DFT-PBEsol predicts that Sc3SbTe2 (Immm) has an average volume per atom of 24.5 Å³/atom.
DFT-HSE06 gives V2Mn (I4/mmm) (-1.5% (110) biaxial strain) an average volume per atom of 11.8 Å³/atom.
DFT-PBEsol gives AuVS2 (R-3m) an average volume per atom of 16.2 Å³/atom. Experiment gives AuVS2 (P63/mmc) a volume of 16.49 Å³/atom (diffraction).
DFT-HSE06 predicts that alpha-dilanthanum trisulfide has an average volume per atom of 25.0 Å³/atom. In the lab, it shows a volume of 25.78 Å³/atom (diffraction).
DFT-PBEsol predicts that AgTaO3 (silver tantalate) (C2/m) has an average volume per atom of 14.4 Å³/atom. In experiments on AgTaO3 (R3c), the volume is 12.10 Å³/atom (diffraction).
DFT-r2SCAN gives RhAsSe (P213) an average volume per atom of 17.7 Å³/atom.
SOGGA11 predicts that AuIn2 (Fm-3m) has an average volume per atom of 24.0 Å³/atom. Experiment gives AuIn2 (Fm-3m) a volume of 22.91 Å³/atom (diffraction).
OFR2 predicts that NaLuS2 (sodium lutetium sulfide) (R-3m) has an average volume per atom of 21.0 Å³/atom. Experimentally, NaLuS2 (R-3m) has a volume of 21.69 Å³/atom (300 K, diffraction).
PET-OMat-S (machine-learned potential) gives AlPt2In (Pmm2) an average volume per atom of 18.9 Å³/atom.
rev-vdW-DF2 gives Sn2Ge3 (R3m) an average volume per atom of 28.6 Å³/atom.
DFT-PBEsol predicts that TiRuCuSn (I-4m2) has an average volume per atom of 15.1 Å³/atom.
DFT-PBEsol gives BaCuSb (Cmcm) an average volume per atom of 28.0 Å³/atom.